Computed values

With DFT (PBE), we obtain for In2GaPSb2 [Imm2] (+5.4% shear strain between [100] and [001]) (remark: without LO-TO splitting) a top optical phonon of 291 cm-1.
With rev-vdW-DF2, we obtain for TiReSe4 [P-6m2] a net moment of 0.02 μB/atom.
With DFT (PBE), we obtain for HfSi₃C₂Ge₂ [P3m1, no. 156] (P = 4 GPa) a density of states within about 0.2 eV of the Fermi level of 0.261 states/eV per atom.
Calculations on LiHgPO₄ [Pnma, no. 62] with PET-OMat-S (machine-learned potential) yield a volume of 12.6 Å³/atom. Experimentally, LiHgPO4 (P-421m) has a volume of 12.14 Å³/atom (293 K, diffraction).
With DFT (PBE), we obtain for Pb₂TiSnO₆ [I4mm, no. 107] (+0.5% equibiaxial strain in (001)) a lattice constant a of 5.513 Å, a lattice constant c of 9.807 Å, a density of 7.542 g/cm³, a mean distance to the nearest neighbour of 2.041 Å, a shortest distance from O to its first shell of neighbours of 1.734 Å and a longest distance from O to its first shell of neighbours of 2.078 Å.
Calculations on MnFe₂Co₂Ni₇ [Amm2, no. 38] (-1.2% equibiaxial strain in (001)) with DFT (PBEsol) yield a calculated band gap of 0.00 eV.
With PBE+D3(BJ), we obtain for HfVSe₄ [C2/m, no. 12] an energy of formation of -0.95 eV/atom.
With rev-vdW-DF2, we obtain for Sn₃TiS₄Se₄ [P3̄m1, no. 164] (remark: doubtful: the gap is so narrow that the bands may be inverted) a hole mass (harmonic mean over directions) of 0.546 m_e.
Calculations on hcp elemental silver with PBEsol+SOC yield a density of states within about 0.2 eV of the Fermi level of 0.289 states/eV per atom and a mean Fermi velocity of 13.17 10⁵ m/s.
Calculations on ScInN₂ [C2/m, no. 12] (+1.6% equibiaxial strain in (001)) with WC yield a mean electron mass of 0.15 m_e.
With DFT (r2SCAN), we obtain for MoHfS₄ [Cmmm, no. 65] an energy of formation of -1.03 eV/atom.
With DFT (PBE), we obtain for VMo₂N₃ [P6̄m2, no. 187] (keeping the TiMo₂N₃ lattice) a density of states within about 0.4 eV of the Fermi level of 0.515 states/eV per atom.
With DFT (PBEsol), we obtain for HgMg₃S₄ [Pm, no. 6] (P = 4.5 GPa) a mean electron mass of 0.23 m_e.
Calculations on Al₃PAs₂ [P3m1, no. 156] (+0.5% equibiaxial strain in (0001)) with PET-MAD-S 1.6 (machine-learned potential) yield a volume of 22.3 Å³/atom.
With DFT (PBE), we obtain for RbScF₄ [P4/mbm, no. 127] (remark: doubtful) a hole mass (harmonic mean over directions) of 1.756 m_e.
Calculations on Ti₃SiO₈ [P2/m, no. 10] with SevenNet-l3i5 (machine-learned potential) yield a volume of 10.0 Å³/atom.
Calculations on HfTiV₂O₈ [Cm, no. 8] (+1.2% equibiaxial strain in (010)) with DFT (PBEsol) yield a calculated band gap of 0.00 eV.
With DFT (PBE), we obtain for Hf3NbN4 [C2/m] (C2/m order with 46% unlike pairs) an energy of formation of -1.59 eV/atom.
With DFT (PBE), we obtain for GaAlAsSb [P3m1, no. 156] (+1.6% equibiaxial strain in (0001)) (remark: without LO-TO splitting) a top optical phonon of 301 cm-1.
Calculations on BiSbSe₃ [R3m, no. 160] (P = 2 GPa) with vdW-DF-cx yield a volume of 25.8 Å³/atom.
Calculations on In2GaAlO6 [P-6m2] with DFT (r2SCAN) yield a bulk modulus of 203 GPa.
With DFT (LDA), we obtain for NbS2Cl2 [C2/m] (-2.4% uniaxial strain along [100], other dimensions held) (remark: doubtful) a hole mass (harmonic mean over directions) of 1.861 m_e.
Calculations on Cd₂Bi₂S₄IBr [Cm, no. 8] (+3.6% equibiaxial strain in (001)) with HSE06@PBE yield a calculated smallest direct gap of 2.368 eV.
Calculations on GeSi₄C₅ [R3m, no. 160] with DFT (LDA) (remark: doubtful: it includes the strain energy of another functional's geometry) yield an energy of formation of -0.13 eV/atom.
With DFT (PBE), we obtain for Ta₂Nb₂C₃Si [R3m, no. 160] a volume of 12.8 Å³/atom.
With PBE+D3(BJ), we obtain for Al4TeSe2S [P3m1] a density of 3.515 g/cm³, a mean distance to the nearest neighbour of 2.471 Å, a lattice constant a of 3.770 Å, a lattice constant c of 16.33 Å and a mean distance from the Al site to its 4 nearest neighbours of 2.498 Å.
With DFT (PBEsol), we obtain for Sc₂YN₃ [Immm, no. 71] (remark: without LO-TO splitting) a top optical phonon of 549 cm-1.
With DFT (r2SCAN), we obtain for Na₂AgCoO₃ [P1̄, no. 2] a net moment of 0.00 μB/atom.
Calculations on InGaS₂ [P6̄m2, no. 187] with PBE+D4 yield an energy of formation of -0.67 eV/atom.
Calculations on CrTaC₂ [P4/mmm, no. 123] with PET-OMat-S (machine-learned potential) yield a shear modulus (Hill average) of 157.2 GPa, a Young's modulus (Hill average) of 388.3 GPa, an elastic constant C11 of 445.1 GPa, an elastic constant C12 of 188.8 GPa, an elastic constant C13 of 96.04 GPa and an elastic constant C33 of 547.7 GPa.
Calculations on TaV₄WC₆ [P6̄, no. 174] (-0.8% equibiaxial strain in (0001)) with DFT (PBE) yield a density of states within about 0.4 eV of the Fermi level of 0.845 states/eV per atom.
With DFT (PBE), we obtain for Mn [Fmmm] a lattice constant a of 2.764 Å, a lattice constant b of 3.996 Å, a lattice constant c of 4.071 Å, a density of 8.116 g/cm³, a mean distance to the nearest neighbour of 2.429 Å and a shortest distance from Mn to its first shell of neighbours of 2.429 Å. Measurements on Mn (alpha, I-43m) find a density of 7.44 g/cm³ (293 K).